| Formula | Symmetry | Case | experiment | Method | Remark | Result |
|---|---|---|---|---|---|---|
| Mg2SiGeO6 | P1, #1 | uniaxially strained by +1.5% along [001] | - | DFT (r2SCAN) | - | computed lowest direct bandgap 1.261 eV |
| TlFeH6 | R-3, #148 | - | - | DFT (PBEsol) | not the ground state | density of states within about 0.2 eV of the Fermi energy 0.474 states/eV per atom; near-E_F spin polarization -76.75 %; highest spin moment of any atom 1.595 μB |
| BaTl2Se2O8 | R-3m, #166 | +3.6% shear deformation between [0001] and [11-20] | - | DFT (r2SCAN) | doubtful | m_h* (harmonic average over directions) 2.175 m0 |
| PdNi2 | P-3m1, #164 | (0001) in-plane biaxial strain of -0.75% | - | PET-OMat-S (machine-learned potential) | - | energy relative to the unstrained structure 1.631 meV/atom; avg. in-plane stress (+ = tension) -2.836 GPa |
| PbVO3 | Pnma, #62 | cell parameters taken from CaVO3 | - | DFT (r2SCAN) | - | computed E_gap 0.00 eV |
| Li2Ti7Nb6O30 | P3, #143 | uniaxially strained by -4.5% along [1-100] | - | hybrid DFT (HSE06) | doubtful | m_h* (harmonic average over directions) 2.580 m0 |
| La2Co3RuGe4 | P-4m2, #115 | - | - | DFT (PBEsol) | - | lowest optical-branch frequency at the BZ center (negative for an imaginary mode) 87.72 1/cm |
| UIr2 | Fd-3m | - | - | optPBE-vdW | - | magnetic moment 0.40 μ_B/atom |
| GaAl3N3Sb | Cm, #8 | - | - | MACE-MPA-0 (machine-learned potential) | doubtful: it relaxed to a cell whose proportions differ from the given one's by over 8% | VRH shear modulus G 20.17 GPa; VRH Young's modulus 52.48 GPa; Poisson's ratio (Voigt–Reuss–Hill average) 0.301; polycrystalline P-wave velocity 4.248 km/s; polycrystalline transverse sound velocity 2.266 km/s; θ_D^el 295.4 K |
| KAlSiO4 | I-4 | -0.5% biaxial strain in the (001) plane | - | DFT (PBEsol) | - | m_h* (harmonic average over directions) 2.529 m0; median of the energy distribution of optical transitions 12.36 eV; energy relative to the unstrained structure 0.315 meV/atom; avg. in-plane stress (+ = tension) -0.475 GPa |
| Ag2FeCuP2O8 | P-4, #81 | uniaxially strained by +1.5% along [001] | - | DFT (r2SCAN) | - | volume 13.4 Å³ per atom |
| Cs2Ag2ZrSe4 | C222, #21 | - | - | DFT (PBEsol) | - | volume 30.5 Å³ per atom |
| NdAuIn3 | I4mm | on the lattice of NdCuIn3 | - | PBEsol+U | - | magnetic moment 0.62 μ_B/atom |
| RhSn2 | Cmce, #64 | (010) in-plane biaxial strain of -1% | unstrained RhSn2 (I4/mcm): volume 19.37 Å³/atom (diffraction) | MACE-MPA-0 (machine-learned potential) | - | volume 20.5 Å³ per atom |
| AuAg6 | R-3m, #166 | pressure: 5 GPa | - | DFT (r2SCAN) | - | density of states within about 0.2 eV of the Fermi energy 0.262 states/eV per atom |
| KNa2VSe4 | I-42m | - | - | DFT (LDA) | - | m_h* (harmonic average over directions) 0.990 m0 |
| HfPd6Al | Amm2, #38 | - | - | hybrid DFT (HSE06) | doubtful: it includes the strain energy of another functional's geometry | formation enthalpy -0.93 eV/atom |
| MnNi2Al3 | P4/mmm | - | - | DFT (PBEsol) | not the ground state | density of states within about 0.2 eV of the Fermi energy 0.448 states/eV per atom; near-E_F spin polarization -17.75 %; VRH shear modulus G 83.28 GPa; VRH Young's modulus 213.2 GPa; stiffness matrix element C11 259.5 GPa; stiffness matrix element C12 99.55 GPa |
| WMoCo2 | P4/mmm, #123 | - | - | DFT (r2SCAN) | - | θ_D^el 457.3 K |
| Ti2NbCu3 | Amm2, #38 | - | - | PET-OMat-S (machine-learned potential) | - | volume 14.9 Å³ per atom |
| PbH3F | Pnma | - | - | r²SCAN+D3(BJ) | - | m_e* 0.51 m0 |
| Mo2SSe3 | P2_1/m, #11 | - | - | r²SCAN+D3(BJ) | - | formation enthalpy -0.82 eV/atom |
| La4IrRh3Au2 | Cm, #8 | uniaxially strained by +1.5% along [100] | - | SevenNet-0 (machine-learned potential) | - | energy relative to the unstrained structure 0.747 meV/atom; uniaxial stress (tension positive) 0.661 GPa |
| TiSiC2 | P6_3mc, #186 | uniaxially strained by +1.5% along [11-20] | - | DFT (r2SCAN) | - | a-axis length 3.186 Å; unit-cell edge length c 10.64 Å; calculated density 3.515 g/cc; average nearest-neighbour interatomic distance 1.930 Å; shortest Ti–neighbor distance in the first coordination shell 1.997 Å; longest Ti–neighbour distance in the first coordination sphere 2.077 Å |
| Ir2Ni2Cu2AlGa5 | I4mm | at 8 GPa | - | SCAN+rVV10 | - | computed E_gap 0.00 eV |
| Pb2In2S3Po2 | P-3m1, #164 | - | - | mBEEF | doubtful: it includes the strain energy of another functional's geometry | formation enthalpy -0.33 eV/atom |
| V2Sn3S3Se7 | P3m1, #156 | cell parameters taken from V2Pt3S3Se7 | - | vdW-DF-C09 | - | density of states within about 0.4 eV of the Fermi energy 0.421 states/eV per atom; near-E_F spin polarization 67.51 %; highest spin moment of any atom 1.388 μB |
| Cr4N3 | I4/mmm | - | - | PBEsol+SOC | doubtful | magnetic moment 0.17 μ_B/atom |
| CO2 | Pbcn, #60 | - | - | DFT (LDA) | doubtful | m_h* (harmonic average over directions) 3.482 m0 |
| Al4BN4As | R3m, #160 | - | - | DFT (PBEsol) | - | density of states within about 0.2 eV of the Fermi energy 0.102 states/eV per atom |
| SrCu3Ge4O12 | Im-3 | +2% biaxial strain in the (001) plane, other dimensions held | - | DFT (PBEsol) | - | magnetic moment 0.15 μ_B/atom |
| ZrSi3C2Ge2 | P-4m2, #115 | - | - | PET-MAD-S 1.6 (machine-learned potential) | - | formation enthalpy -0.03 eV/atom |